Computed values

1. Ti4IrNi3 (#166), (0001) in-plane biaxial strain of +1.6%: r²SCAN N(E) within ~0.2 eV of E_F 1.192 states/eV per atom, total energy per atom referenced to zero strain 5.327 meV atom⁻¹, mean in-plane normal stress in the tension-positive convention 3.912 GPa
2. CaAgBi2 (P4/nmm): r²SCAN N(E) within ~0.2 eV of E_F 0.480 states/eV per atom, G_H 15.47 GPa, Hill Young's modulus E_H 41.64 GPa, single-crystal elastic constant C11 75.81 GPa, single-crystal elastic constant C12 44.31 GPa, single-crystal elastic constant C13 30.87 GPa
3. B1 zinc monoxide: mBJ CBM effective mass 0.30 mₑ [expt.: ZnO (P63mc): electron mass = 0.24 m_e (298 K)]
4. Li3GaTe4 (#121): GGA-PBEsol (remark: without LO-TO splitting) highest Γ-point phonon frequency 432 1/cm
5. Hf2SnS5Te (#156): r²SCAN (remark: doubtful: the average over energy may be far from the value at the Fermi level itself, and can even change the other way) N(E) within ~0.2 eV of E_F 0.127 states/eV per atom
6. Y2Ni4In3 (#164): HSEsol computed electronic band gap 0.00 eV
7. CdTiN2 (#156): GGA-PBEsol formation energy per atom -0.65 eV per atom
8. Co3Au3In2 (#6): HSE (remark: doubtful: it includes the strain energy of another functional's geometry) formation energy per atom -0.08 eV per atom
9. CoCu6Al (#123): GGA-PBEsol formation energy per atom -0.03 eV per atom
10. VF4 (vanadium(IV) fluoride) (#14), antiferromagnetic order between adjacent (001) planes: r2SCAN+D3(BJ) largest on-site spin moment 0.974 μ_B, total energy referenced to the ferromagnetically initialised calculation -8.16 meV per V atom
11. ScHfIrCo (#216): MS-PBEl (remark: doubtful: it includes the strain energy of another functional's geometry) formation energy per atom -0.78 eV per atom
12. Ag3PSe4 (#31): GGA-PBEsol formation energy per atom -0.07 eV per atom
13. HHgOF (Pmn21): GGA-PBEsol (remark: doubtful: the gap is so narrow that the bands may be inverted) CBM effective mass 0.46 mₑ
14. In3AlP4 (#166), +3% strain along [0001], no Poisson relaxation: PET-OMat-S (machine-learned potential) total energy per atom referenced to zero strain 6.492 meV atom⁻¹, uniaxial stress (+ tensile, − compressive) 3.433 GPa
15. RbCdInI4Br2 (C2), -1.5% biaxial strain in the (001) plane: GGA-PBEsol mean atomic volume 40.8 Å^3/atom
16. K2PbTa2O7 (#139): GGA-PBEsol mean atomic volume 14.4 Å^3/atom
17. SrCuSeF (#129): GGA-PBEsol mean atomic volume 17.6 Å^3/atom [expt.: volume = 18.25 Å³/atom (diffraction)]
18. AlPGeS (#156), constrained to the AlPSiS lattice: HLE16 CBM effective mass 0.74 mₑ
19. Cd2CrAl3O8 (#166), shear strain of +1.12% between the [11-20] and [0001] directions: r²SCAN net magnetic moment μ 0.21 μB per atom
20. MgK2SiTeSe3 (#8): GGA-PBEsol D_calc 3.748 g cm⁻³, mean NN distance 2.621 Å, a-axis length 6.711 Å, cell length b 11.57 Å, lattice parameter c 6.499 Å, β (conventional cell) 119.6 deg
21. MoP (molybdenum monophosphide) (#194), (0001) in-plane biaxial strain of -1%: LDA (remark: without LO-TO splitting) highest Γ-point phonon frequency 476 1/cm [expt.: unstrained MoP (P-6m2): highest zone-centre phonon = 409 cm⁻¹ (single crystal, Raman at room temperature)]
22. double perovskite strontium aluminum tantalate, uniaxial strain ∥ [110]: +2%: TASK computed smallest direct gap 4.630 eV
23. Mo3IrN (Pm-3m), on the lattice of Cr3IrN: PET-OMat-S (machine-learned potential) K_0 689 GPa
24. Cs4Au2SbP (#38): TM CBM effective mass 0.42 mₑ
25. ZnY2Pd3 (#123): SG4 mean atomic volume 18.4 Å^3/atom
26. NiAs-type magnesium telluride, +1% strain along [1-100], no Poisson relaxation: r²SCAN hole eff. mass (directional harmonic avg.) 0.342 mₑ, total energy per atom referenced to zero strain 0.679 meV atom⁻¹, uniaxial stress (+ tensile, − compressive) 0.831 GPa
27. C7H5N3O6 (#2): HSE06+D3 mean atomic volume 10.5 Å^3/atom [expt.: volume = 10.99 Å³/atom (293 K, diffraction)]
28. Sb3S4 (P63/m): HSEsol mean atomic volume 23.9 Å^3/atom
29. UAs2 (uranium diarsenide) (#129): MACE-MPA-0 (machine-learned potential) K_0 98 GPa [expt.: bulk modulus = 101 GPa]
30. Sc4In2AlN7 (#107): r²SCAN hole eff. mass (directional harmonic avg.) 0.641 mₑ
31. MgSi2O5 (Cmcm): HSE06+BSE binding energy of the first direct exciton 0.938 eV, energy of the first bright exciton 5.959 eV, index of refraction n at a wavelength of 589 nm accounting for electron-hole attraction 1.734
32. AuCo2Sn2 (#51): r²SCAN formation energy per atom 0.03 eV per atom